Computed values

crystal	symmetry	case	functional	remark	result	measured
InGa5Sb6	P-4m2	Al substituting for Ga (site 3 of 3), 1 in 10	M06-SX	-	computed maximum gap around the Fermi energy 0.797 eV; computed ε(lowest unoccupied) − ε(highest occupied) 0.797 eV	-
MgCdS2 (magnesium cadmium sulfide)	Pna21	(100) face, d_slab = 10.6 Å	LDA	-	electron affinity (EA) 4.29 eV	-
Pd4Fe7PtCo4Ni4	I4mm	-	PBEsol	-	electronic DOS in a window of about ±0.4 eV centered on the Fermi energy 0.969 states/eV per atom; spin polarisation in the vicinity of the Fermi level -52.86 %; maximum site-projected spin moment 3.220 μB; PdFe2CoNi–PdPt2CoNi mixing energy (P4mm endmembers as reference) -18.24 meV/atom	-
Ti-Co-Al compound TiCoAl	Cmcm	(001) face, d_slab = 6.0 Å	PBEsol	-	workfunction 4.22 eV	-
ZrTi5C6 (zirconium titanium carbide)	P-3m1	neutral V_Ti center (site 3 of 3), relative to the pure elements, supercell of 48 atoms	PET-OMAD-S (machine-learned potential)	doubtful: the cell's symmetry or starting geometry may have kept it from a lower structure	energy of formation 9.16 eV	-
Al3BP2As2	R3m	neutral As_P center (site 1 of 2), periodic cell with 32 atoms	r²SCAN	-	mean outward relaxation of the nearest neighbours around the defect 0.050 Å; maximum host-atom displacement Δr_max 0.060 Å	-
MgLa2Zn	Fm-3m	(110) surface, 8.0 Å film	PBEsol	-	computed band-gap energy 0.00 eV	-
Pd2Ni	C2/m	Co substituting for Pd (12-fold site), 1 in 24	r²SCAN	-	electronic DOS in a window of about ±0.4 eV centered on the Fermi energy 0.830 states/eV per atom; spin polarisation in the vicinity of the Fermi level -59.79 %; total spin magnetic moment of the cell 21.18 μB; maximum site-projected spin moment 2.335 μB	-
In3As2P	Cmc21	-	SOGGA	-	mean atomic volume 26.9 A^3/atom	-
tetragonal SrSnO3	I4/mcm	-	r²SCAN	-	mean atomic volume 13.3 A^3/atom	SrSnO3 (Pnma): volume = 13.13 Å³/atom (diffraction)
W2MoGe3Si3	Fmm2	Al substituting for Si (next to 1 Ge, 4 Mo, 4 Si and 1 W), 1 in 12	PBEsol	doubtful: it relaxed to a cell whose proportions differ from the given one's by over 8%	substitution energy 0.24 eV	-
V4N2PAs	P-6m2	(11-20) face, d_slab = 4.5 Å	HSEsol	-	computed band-gap energy 0.00 eV	-
TaMo3ReS10 (tantalum molybdenum rhenium sulfide)	-	ultrathin sheet	HSE06	-	electron affinity (EA) 4.49 eV	-
Zr2TiPd3GeSi2	Imm2	-	r²SCAN	-	average distance from Zr to its 4 nearest neighbors 2.644 Å	-
Sc-Ru-In compound ScRuIn	P-62m	(10-10) face, d_slab = 4.4 Å	PBEsol	-	surface energy 1.42 J/m^2	-
ScGa3Al3N7	Cm	Zn substituting for Al (site 2 of 3), 1 in 9	r²SCAN	-	substitution energy 4.60 eV	-